{"compound": "Ag2Mo2O7", "space_group": "P-1", "measured": "smallest direct gap 2.71 eV (diffuse reflectance)", "method": "HSE06", "remark": "it relaxed far from the starting structure", "calculated least direct gap [eV]": 3.46}
{"compound": "B6Na3O13V", "space_group": "P212121", "method": "r2SCANh", "calculated least direct gap [eV]": 4.87}
{"compound": "Ba3Cs2O14P4", "space_group": "P212121", "method": "B3LYP", "calculated least direct gap [eV]": 6.63}
{"compound": "Cs2Hg3S4", "space_group": "Ibam", "system": "on the r2SCAN+rVV10 structure", "measured": "band gap 2.81 eV (direct)", "method": "HSE06 with spin-orbit coupling", "calculated least direct gap [eV]": 2.89}
{"compound": "rhombohedral BiI3", "system": "using the r2SCAN-rVV10 relaxed structure", "measured": "smallest direct gap 1.96 eV (single crystal, spectroscopic ellipsometry)", "method": "B3LYP", "remark": "it relaxed far from the starting structure", "calculated least direct gap [eV]": 3.47}
{"compound": "α-V2O5", "space_group": "Pmmn", "measured": "smallest direct gap 2.3 eV (powder, diffuse reflectance)", "method": "r²SCAN", "calculated least direct gap [eV]": 2.47}
{"compound": "foordite Nb2O6Sn", "method": "revPBE+D3", "calculated least direct gap [eV]": 1.97}
{"compound": "rock-salt PbTe", "space_group": "Fm-3m", "measured": "smallest direct gap 0.32 eV (rocksalt, 300 K)", "method": "GGA-PBE", "calculated least direct gap [eV]": 0.83}
{"compound": "BiCl6Cs2Na", "space_group": "Fm-3m", "system": "using the r2SCAN-rVV10 relaxed structure", "method": "an optimally tuned hybrid with spin-orbit coupling", "calculated least direct gap [eV]": 5.53}
{"compound": "monoclinic Al2O4Sr", "system": "r²SCAN-relaxed geometry", "measured": "optical gap 6.5 eV (onset of fundamental absorption in VUV spectra)", "method": "B3LYP", "calculated least direct gap [eV]": 6.43}
{"compound": "As2K3S8Sm", "space_group": "C2/c", "system": "using the r2SCAN-rVV10 relaxed structure", "measured": "band gap 2.2 eV (UV/vis/NIR spectroscopy)", "method": "r2SCANh", "remark": "4f levels left out", "calculated least direct gap [eV]": 2.82}
{"compound": "CdCs2Se8Sn3", "space_group": "P212121", "system": "using the r2SCAN-rVV10 relaxed structure", "measured": "band gap 2.16 eV (orthorhombic)", "method": "r2SCAN0", "calculated least direct gap [eV]": 2.88}
{"compound": "BaCuFTe", "space_group": "P4/nmm", "system": "r²SCAN-relaxed geometry", "measured": "band gap 2.3 eV (298 K, bulk sample)", "method": "an optimally tuned hybrid with spin-orbit coupling", "calculated least direct gap [eV]": 2.20}
{"compound": "defect chalcopyrite HgIn2Te4", "space_group": "I-4", "system": "on the r2SCAN+rVV10 structure", "measured": "band gap 0.86 eV", "method": "LC-ωPBE", "calculated least direct gap [eV]": 5.46}
{"compound": "marcasite-type RuSb2", "space_group": "Pnnm", "system": "on the r2SCAN structure", "measured": "smallest direct gap 0.79 eV (orthorhombic marcasite-type, single crystal, along c, infrared reflectivity)", "method": "CAM-B3LYP", "calculated least direct gap [eV]": 3.30}
{"compound": "Br2LaS2Sb", "space_group": "P21/c", "method": "HSE06+D3", "calculated least direct gap [eV]": 3.00}
{"compound": "cubic double perovskite Ba2O6WZn", "method": "HSE06+D3", "calculated least direct gap [eV]": 4.70}
{"compound": "Bi2I4O13", "space_group": "P212121", "method": "HSEsol", "calculated least direct gap [eV]": 4.45}
{"compound": "rhombohedral IKO3", "space_group": "R3m", "measured": "IKO3 (P1): optical gap 4.02 eV (single crystal, 298 K, optical absorption edge)", "method": "HSE06, corrected for spin-orbit coupling", "calculated least direct gap [eV]": 3.72}
{"compound": "beta-BH4Na", "space_group": "P42/nmc", "method": "MS2", "calculated least direct gap [eV]": 6.91}
{"compound": "GeP4Rb4Se12", "space_group": "Pca21", "method": "GGA-PBEsol", "calculated least direct gap [eV]": 1.38}
{"compound": "tetragonal CsPb2Br5", "space_group": "I4/mcm", "system": "on the r2SCAN+rVV10 structure", "method": "G0W0 from r2SCAN, plus r2SCAN's shift by spin-orbit coupling", "calculated least direct gap [eV]": 4.41}
{"compound": "orthorhombic perovskite HfO3Sr", "space_group": "Pnma", "system": "r²SCAN-relaxed geometry", "measured": "HfO3Sr (Pnma): band gap 6.1 eV (film, spectroscopic ellipsometry)", "method": "G0W0 from r2SCAN, plus r2SCAN's shift by spin-orbit coupling", "calculated least direct gap [eV]": 6.47}
{"compound": "ordered In0.5Al0.5P", "space_group": "I-42d", "system": "r²SCAN-relaxed geometry", "measured": "In0.5Al0.5P (alloy, F-43m): smallest direct gap 2.61 eV (film, 6e+17 carriers per cm³, p-type cladding layer in laser structure, photoreflectance)", "method": "QSGW with the vertex", "calculated least direct gap [eV]": 2.61}
{"compound": "Ba5In4S7Te4", "space_group": "Imm2", "measured": "band gap 2.13 eV (optical absorption edge)", "method": "HSEsol", "calculated least direct gap [eV]": 2.05}
{"compound": "perite (BiClO2Pb)", "system": "r²SCAN-relaxed geometry", "measured": "optical gap 2.45 eV (at an unstated temperature, by diffuse reflectance, on a powder)", "method": "evGW0", "calculated least direct gap [eV]": 3.62}
{"compound": "B5CdK3O10", "space_group": "P21/c", "system": "r²SCAN-relaxed geometry", "method": "PBE0", "remark": "it relaxed far from the starting structure", "calculated least direct gap [eV]": 6.49}
{"compound": "marcasite-type OsP2", "space_group": "Pnnm", "method": "rVV10", "calculated least direct gap [eV]": 0.91}
{"compound": "wurtzite ZnS", "space_group": "P63mc", "system": "on the r2SCAN structure", "measured": "band gap 3.91 eV (2H, 2 K, gap at Gamma)", "method": "G0W0 from r2SCAN", "calculated least direct gap [eV]": 3.80}
{"compound": "rock-salt INa", "measured": "band gap 5.9 eV (rock salt, mostly low-temperature values)", "method": "HSE06", "calculated least direct gap [eV]": 4.65}
{"compound": "O6RbScSe2", "space_group": "P63mc", "system": "r²SCAN-relaxed geometry", "measured": "optical gap 4.9 eV (298 K, UV-vis diffuse reflectance)", "method": "HSE06", "calculated least direct gap [eV]": 5.95}
{"compound": "S3SnZr", "space_group": "Pnma", "measured": "band gap 1.16 eV (powder, optical measurement)", "method": "vdW-DF-cx", "calculated least direct gap [eV]": 0.79}